Simulation summary

[r2SCAN meta-GGA] NbPdSi in Pnma, +2% [100] uniaxial strain: distance from silicon to the furthest atom in its first coordination sphere = 2.756 Å, mean ε_trans = -0.632 %
[MACE-MPA-0 (machine-learned potential)] CdTiO3 in Pna2_1: V/N = 11 A^3/atom [expt.: volume = 11.03 Å³/atom (diffraction)]